PET-OMat-S (machine-learned potential) predicts that GeSnSiN4 [Cm, monoclinic] has a volume of 10.7 Å³ per atom.

DFT (PBEsol) predicts that NaLiAl2O4 [C2/m] has a volume of 8.9 Å³ per atom.

DFT (PBEsol) predicts that NaLi3Cu4O4 [Imm2, orthorhombic] has a volume of 12.3 Å³ per atom.

DFT (PBEsol) gives SnGeTe2 [P4/mmm] a volume of 28.5 Å³ per atom.

DFT (PBE) gives ordered Ga0.6Al0.4Sb [R3m, rhombohedral] a volume of 30.1 Å³ per atom.

DFT (PBEsol) gives ordered Cd0.5Zn0.5O [P3m1, trigonal] a volume of 13.9 Å³ per atom.

DFT (PBEsol) gives TaVNbN3 [P3, trigonal] a volume of 10.6 Å³ per atom.

PET-MAD-S 1.6 (machine-learned potential) predicts that CuPt-ordered Ga0.5Al0.5As has a volume of 22.9 Å³ per atom.

DFT (PBEsol) gives In2ScGa2AlN6 [Cm] a volume of 13.0 Å³ per atom.

PET-OMat-S (machine-learned potential) predicts that ordered Ti0.5Zr0.5O2 [P4/nbm, tetragonal] has a volume of 10.8 Å³ per atom.

In experiments on MgTiO3 (R-3), the volume is 10.25 Å³/atom (diffraction). PET-OMat-S (machine-learned potential) gives geikielite (magnesium titanium trioxide) [R-3, rhombohedral] a volume of 10.5 Å³ per atom.

Experimentally, MgO (Fm-3m) has a volume of 9.34 Å³/atom (diffraction). SevenNet-l3i5+D3(BJ) (machine-learned potential) predicts that MgO [Fm-3m] has a volume of 9.3 Å³ per atom.

PET-OMat-S (machine-learned potential) gives PtNiSi2 [Pmn21] a volume of 13.8 Å³ per atom.

SevenNet-0 (machine-learned potential) gives MgCdSSe [P3m1, trigonal] a volume of 26.5 Å³ per atom.

Experiment gives MoS2 (R3m) a volume of 17.61 Å³/atom (diffraction). DFT (LDA) predicts that 3R-MoS2 [R3m] has a volume of 16.8 Å³ per atom.

DFT (PBE) gives ZnHfO3 [C2/m] a volume of 12.8 Å³ per atom.

Experiment gives EuAl2Si2 (P-3m1) a volume of 21.98 Å³/atom (293 K, diffraction). DFT (PBE) predicts that EuAl2Si2 [P-3m1] has a volume of 21.3 Å³ per atom.

DFT (PBE) predicts that L10 PdPt has a volume of 15.4 Å³ per atom.

DFT (PBE) gives CsRb4Ca2As3 [I4/mmm, tetragonal] a volume of 37.9 Å³ per atom.

DFT (PBEsol) predicts that Hf2CN [P4/mmm, tetragonal] has a volume of 11.8 Å³ per atom.

PET-OMat-S+D3(BJ) (machine-learned potential) predicts that AlInPAs [Pm] has a volume of 24.0 Å³ per atom.

DFT (PBEsol) gives Zn2CdHgS4 [P-42m, tetragonal] a volume of 22.3 Å³ per atom.

PBE+D3(BJ) gives WCSe [Pmn21, orthorhombic] a volume of 15.1 Å³ per atom.

MACE-MPA-0 (machine-learned potential) gives Ta3Nb2VN6 [P3, trigonal] a volume of 11.1 Å³ per atom.